Calculated properties

Compound & Space group & System & Functional & Remark & Result & measured \\
\hline
trigonal Ti$_{5}$NbC$_{3}$ & No. 157 & - & HSE06 & - & wavenumber of the lowest-lying optical phonon at the Brillouin zone centre (negative if imaginary) 186.9 cm⁻¹ & - \\
TiV4W & F-43m & +2% biaxial strain in the (001) plane & LDA & without LO-TO splitting & highest phonon wavenumber at q = 0 (without LO–TO splitting) 404 cm⁻¹ & - \\
cubic ZrRu$_{2}$Si & No. 225 & - & GW (G0W0 from r2SCAN) & - & theoretical band gap E$_{g}$ 0.64 eV & - \\
Na2MgSnSe4 & I-4 & at 1 GPa & PBEsol & doubtful: it relaxed to a cell whose proportions differ from the given one's by over 8% & wavenumber of the lowest-lying optical phonon at the Brillouin zone centre (negative if imaginary) 50.62 cm⁻¹ & - \\
triclinic Zn$_{6}$Se$_{2}$TeS$_{3}$ & No. 1 & - & r²SCAN & - & volume 22.0 Å3/atom & - \\
tetragonal LaCu$_{2}$Zn$_{2}$ & No. 139 & (110) biaxial strain, ε = +2% & r²SCAN & without LO-TO splitting & highest phonon wavenumber at q = 0 (without LO–TO splitting) 179 cm⁻¹ & - \\
rhombohedral Na$_{2}$LaTlI$_{6}$ & No. 146 & - & HSE06 & - & theoretical band gap E$_{g}$ 3.90 eV & - \\
rock-salt GaTe & Fm-3m & +2.25% biaxial strain in the (001) plane, other dimensions held & PET-MAD-S 1.6 (machine-learned potential) & without LO-TO splitting & highest phonon wavenumber at q = 0 (without LO–TO splitting) 86 cm⁻¹ & unstrained GaTe (C2/m): highest zone-centre phonon 284 cm⁻¹ (Raman scattering) \\
hexagonal CuInSn & No. 186 & - & PBEsol & without LO-TO splitting & highest phonon wavenumber at q = 0 (without LO–TO splitting) 168 cm⁻¹ & - \\
rhombohedral Hg$_{2}$AlBiO$_{6}$ & No. 146 & - & MACE-MPA-0 (machine-learned potential) & - & formation energy per atom -1.25 eV per atom & - \\
rhombohedral Sc$_{3}$Al$_{2}$N$_{5}$ & No. 166 & (0001) biaxial strain, ε = +1% & HSE06 & - & a-axis length 3.092 Å; c lattice constant 37.06 Å; density ρ 4.203 g/cm3; ⟨d$_{NN}$⟩ 2.152 Å; distance from nitrogen to the closest atom in its first coordination shell 2.111 Å; maximum distance from N to its first-shell neighbors 2.215 Å & - \\
Ge3Si7 & Imm2 & - & HSE06 & - & volume 20.9 Å3/atom & - \\
Heusler MnCo$_{2}$Sb & - & - & PET-OMat-S (machine-learned potential) & - & wavenumber of the lowest-lying optical phonon at the Brillouin zone centre (negative if imaginary) 189.4 cm⁻¹ & - \\
rhombohedral InAlSb$_{2}$ & No. 160 & in the unit cell of InGaSb$_{2}$ & HSE06 & - & theoretical minimum vertical band gap 1.042 eV & - \\
YCo3NiSn & P2/m & - & PBEsol & - & mixing energy relative to YNi$_{4}$Sn and YCo$_{4}$Sn in the Cmmm structure 24.19 meV/atom; isotropic Poisson ratio (VRH) 0.289; polycrystalline longitudinal sound velocity 5.234 km s⁻¹; isotropic aggregate V$_{S}$ 2.853 km s⁻¹; Debye temperature Θ$_{D}$ from the average sound velocity 386.7 K & - \\
rhombohedral La$_{2}$InFeO$_{6}$ & No. 148 & in the unit cell of La$_{2}$GaFeO$_{6}$ & optB86b-vdW & - & electronic density of states near the Fermi level (within about 0.2 eV) 0.657 states/eV per atom; near-E$_{F}$ spin polarization -100 %; maximum spin magnetic moment on a single atom 0.906 μB & - \\
rhombohedral AgSiP & No. 160 & - & LDA & - & formation energy per atom -0.01 eV per atom & - \\
monoclinic NiV$_{2}$Te$_{4}$ & No. 12 & - & HSE06 & - & volume 20.7 Å3/atom & - \\
trigonal La$_{4}$Lu$_{2}$O$_{9}$ & No. 156 & - & PET-OMAD-S (machine-learned potential) & doubtful: it relaxed to a cell whose proportions differ from the given one's by over 8%; without LO-TO splitting & highest phonon wavenumber at q = 0 (without LO–TO splitting) 485 cm⁻¹ & - \\
trigonal Ta$_{2}$Ti$_{4}$C$_{3}$N$_{3}$ & No. 156 & - & PBEsol & - & formation energy per atom -1.18 eV per atom & - \\
SnGe4SiN8 & R3m & - & GW (G0W0 from r2SCAN) & - & theoretical minimum vertical band gap 2.740 eV & - \\
delafossite PdCoO$_{2}$ & No. 166 & (0001) biaxial strain, ε = +1.2% & HSE06 & - & wavenumber of the lowest-lying optical phonon at the Brillouin zone centre (negative if imaginary) 171.6 cm⁻¹ & - \\
HfTiSi2 & Pmn21 & - & LAK & - & theoretical band gap E$_{g}$ 0.00 eV & - \\
cubic Mg$_{3}$HgTe$_{4}$ & No. 215 & uniaxially strained by +3% along [001], zero transverse strain & HSE06 & - & wavenumber of the lowest-lying optical phonon at the Brillouin zone centre (negative if imaginary) 37.67 cm⁻¹ & - \\